DFT results

crystal	space group	case	functional	mean atomic volume [A^3/atom]	expt.
TiBr3	R-3	-	rVV10	27	volume = 28.21 Å³/atom (diffraction)
Ta3Nb5Pt2	Amm2	-	r2SCAN meta-GGA	17	-
Ti3Mo2Pt	P4/mmm	at 6 GPa	PET-OMat-S (machine-learned potential)	15	-
monoclinic KRbAl2Se4	Pm	-	r2SCAN meta-GGA	34	-